Calculated properties

Calculations on YRbF$_4$ (R$\bar{3}$m) with PBEsol yield an average volume per atom of 16.7 Å³ per atom.

With PBEsol, we obtain for ZnRu$_2$Ge (P4/mmm) an average volume per atom of 13.3 Å³ per atom.

With PBE, we obtain for In2PSb (P-4m2) an average volume per atom of 31.2 Å³ per atom.

With PBEsol, we obtain for hexagonal La$_2$O$_3$ (P$\bar{3}$m1) an average volume per atom of 15.9 Å³ per atom. Experimentally, La2O3 (Ia-3) has a volume of 18.62 Å³/atom (diffraction).

With PBEsol, we obtain for Sn$_2$Si$_3$Ge$_3$ (P2$_1$) ((2+2) SL) an average volume per atom of 24.8 Å³ per atom.

Calculations on SiSn (P-6m2) with MACE-MPA-0 (machine-learned potential) yield an average volume per atom of 27.6 Å³ per atom.

With LDA, we obtain for TiClF (P6$_3$/mmc) an average volume per atom of 18.3 Å³ per atom.

With PBEsol, we obtain for Ni$_2$Pt$_2$CoFeMn$_2$ (P4mm) ((1+1) SL) an average volume per atom of 12.4 Å³ per atom.

With GFN1-xTB (tight binding), we obtain for GaAlP$_2$ (P$\bar{4}$m2) ((1+1) SL) an average volume per atom of 21.9 Å³ per atom.

Calculations on Hg$_2$CdZnS$_2$Te$_2$ (P3m1) ((1+1) SL) with LDA yield an average volume per atom of 27.2 Å³ per atom.

Calculations on PdTiHfZrSi$_4$ (Pm) ((1+1) SL) with PET-OMat-S (machine-learned potential) yield an average volume per atom of 16.2 Å³ per atom.

With PBE+D3(BJ), we obtain for Mo$_4$S$_3$Se$_4$Te (P3m1) an average volume per atom of 19.2 Å³ per atom.

With PBE, we obtain for CoCaO$_2$ (P4/mmm) an average volume per atom of 11.8 Å³ per atom.

Calculations on PtNiSi (F-43m) with LDA yield an average volume per atom of 13.5 Å³ per atom.

With LDA, we obtain for SnZnO$_2$ (P4/nmm) ((2+2) SL) an average volume per atom of 13.6 Å³ per atom.

Calculations on SnAlZnNa$_6$ (C2/m) ((2+2) SL) with SevenNet-l3i5 (machine-learned potential) yield an average volume per atom of 28.4 Å³ per atom.